Q: What does PBE give for In₄SbBi₃ (space group Pmma, #51) (strained +6.75% in shear between [100] and [001])?
A: The mean NN distance is 3.090 Å, the shortest Sb nearest-neighbour distance is 3.052 Å and the maximum distance from Sb to its first-shell neighbors is 3.058 Å.

Q: What does AM05 give for Na8SeS3 (space group Pm-3m)?
A: The harmonic mean of the directional hole effective masses is 0.935 m_0.

Q: What does PET-MAD-S 1.6 (machine-learned potential) give for zinc sulfide (space group P6₃mc, #186) (ε_biax = +1.6% in the (0001) plane, all other strains zero)?
A: The energy relative to the unstrained structure is 5.473 meV/atom and the direction-averaged in-plane stress σip (positive for tension) is 2.709 GPa.

Q: What does PBE give for Ca₂SbF (space group R3̄m, #166) (remark: doubtful)?
A: The harmonic mean of the directional hole effective masses is 0.525 m_0.

Task: estimate the PBE result for SnInLa₄Si₄ (space group P4/m, #83) (pressure: 4.5 GPa).
Answer: density of states N(E) averaged over approximately EF ± 0.2 eV 0.447 states/eV per atom

Task: estimate the GFN1-xTB (tight binding) result for open-framework Si (Si24) (space group Cmcm).
Answer: volume 23.7 Å3/atom
Experiment gives Si (Fd-3m) a volume of 20.02 Å³/atom (diffraction).

Task: estimate the PBE+U result for MnScNaO₄ (space group Imma, #74).
Answer: largest local spin magnetic moment μ_spin 3.180 Bohr magnetons

Task: estimate the PBE+U result for BaSrTi2O6 (space group P4mm).
Answer: calculated band gap 2.25 eV
Experimentally, BaSrTi2O6 (alloy, Pm-3m) has a band gap of 3.46 eV (film, optical absorption edge).